DFT results

1. Cu2ZnGeSe4 (space group No. 82): HSE06+D3 theoretical band gap 1.30 eV [observed: band gap 1.38 eV (powder, diffuse reflectance)]